Simulation summary

Task: estimate the DFT-r2SCAN result for CoCuPt$_8$ (space group Cmmm).
Answer: mean atomic volume 14.6 Å^3/atom

Q: What does DFT-r2SCAN give for LiCaZrAu (space group F-43m)?
A: The mean atomic volume is 21.3 Å^3/atom.

Task: estimate the DFT-PBEsol result for Cs2WBr6 (cesium hexabromotungstate(IV)) (space group Fm-3m) (remark: doubtful: a missing or small moment may come from starting with too little spin, or none).
Answer: mean atomic volume 32.7 Å^3/atom
When it is measured, the volume is 34.34 Å³/atom (diffraction).

Q: What does HISS give for Pt$_3$Ni$_2$Au (space group P4/mmm) (pressurized to 10 GPa) (remark: doubtful)?
A: The mean atomic volume is 13.9 Å^3/atom.

Q: What does MS-PBEl give for KY2F7 (space group Cmmm)?
A: The mean atomic volume is 17.7 Å^3/atom.

Q: What does PET-OMat-S (machine-learned potential) give for TaNiGe (space group P6$_3$mc)?
A: The mean atomic volume is 14.6 Å^3/atom.

Task: estimate the SOGGA result for TiNi$_5$ (space group Cmmm).
Answer: mean atomic volume 10.9 Å^3/atom

Task: estimate the DFT-PBEsol result for HfMnAu$_4$ (space group P4/mmm).
Answer: mean atomic volume 17.1 Å^3/atom

Task: estimate the DFT-r2SCAN result for Zn$_2$LaCu (space group F-43m).
Answer: mean atomic volume 19.3 Å^3/atom

Task: estimate the DFT-HSE06 result for ordered Al$_{0.25}$Ga$_{0.75}$N (space group Pmm2).
Answer: mean atomic volume 11.1 Å^3/atom

Q: What does DFT-HSE06 give for Fr$_2$Na$_3$Cl$_5$ (space group C2/m)?
A: The mean atomic volume is 31.8 Å^3/atom.

Q: What does mBEEF give for Mg$_2$HgZnSe$_4$ (space group Pmm2)?
A: The mean atomic volume is 26.1 Å^3/atom.